When cadmium titanate [Imma] is calculated with DFT (PBEsol), the computed lowest direct bandgap is 2.029 eV. When CdTiO3 (Pnma) is measured, the band gap is 2.8 eV (powder, diffuse reflectance).